{"formula": "Hf₄AlN₃", "sg": "#194", "xc": "SevenNet-l3i5 (machine-learned potential)", "volume per atom [Å³ per atom]": 13.9}
{"formula": "Zn2SSe", "sg": "P3m1", "case": "-4.5% biaxial strain in the (0001) plane", "xc": "PET-OMat-S (machine-learned potential)", "volume per atom [Å³ per atom]": 20.5}
{"formula": "CrFeBr₄", "case": "two-dimensional crystal", "xc": "DFT (PBEsol)", "remark": "not the ground state", "computed E_gap [eV]": 0.00}
{"formula": "TiMoS₃Se", "sg": "#156", "case": "-1.5% uniaxial strain along [11-20], other dimensions held", "xc": "DFT (PBE)", "average DOS within approximately ±0.2 eV of the Fermi level [states/eV per atom]": 0.211}
{"formula": "Nb₂O₃Se", "sg": "#156", "xc": "PBE+D3(BJ)", "volume per atom [Å³ per atom]": 14.1}
{"formula": "Ti₄Pt₃NiGe₄", "sg": "#160", "case": "+3% biaxial strain in the (0001) plane, other dimensions held", "xc": "mBJ", "direction-averaged hole mass mh (harmonic mean) [m₀]": 0.755}
{"formula": "InAs", "xc": "DFT (PBE)", "density ρ [g/cm^3]": 5.314, "average nearest-neighbour interatomic distance [angstrom]": 2.680, "lattice parameter along the a axis [angstrom]": 6.190, "shortest interatomic distance involving In [angstrom]": 2.680, "experimental value": "density = 5.66 g/cm³ (300 K), a = 6.06 Å (300 K)"}
{"formula": "InAlPAs", "sg": "#160", "case": "-1.5% biaxial strain in the (0001) plane", "xc": "AM05", "remark": "doubtful", "electron band mass [m₀]": 0.08}
{"formula": "MgCuGaAl3O8", "sg": "R3m", "xc": "DFT (PBEsol)", "maximum spin magnetic moment on a single atom [Bohr magnetons]": 0.604}
{"formula": "ZrGeSi₂O₈", "sg": "#35", "xc": "SevenNet-0+D3(BJ) (machine-learned potential)", "E_form [eV atom⁻¹]": -2.53}
{"formula": "CuGaO2", "sg": "Pna21", "xc": "PBE+D3(BJ)", "remark": "doubtful: the gap is so narrow that the bands may be crossed or inverted", "computed E_gap [eV]": 0.13, "experimental value": "band gap = 1.47 eV (powder, diffuse reflectance absorption edge)"}
{"formula": "CsMgVF₆", "sg": "#74", "xc": "DFT (r2SCAN)", "maximum spin magnetic moment on a single atom [Bohr magnetons]": 1.870}
{"formula": "MnAu₂", "sg": "#139", "xc": "DFT (PBE)", "volume per atom [Å³ per atom]": 16.9}
{"formula": "SnSi2O6", "sg": "C2", "xc": "rev-vdW-DF2", "electron band mass [m₀]": 0.55}
{"formula": "IrNi3Si4", "sg": "Pm", "xc": "DFT (PBEsol)", "E_form [eV atom⁻¹]": -0.63}
{"formula": "Ta3NbC4", "sg": "Cmmm", "case": "+3% uniaxial strain along [001], other dimensions held", "xc": "DFT (PBE)", "average DOS within approximately ±0.2 eV of the Fermi level [states/eV per atom]": 0.338, "stress along the uniaxial loading direction (positive for tension) [GPa]": 16.07}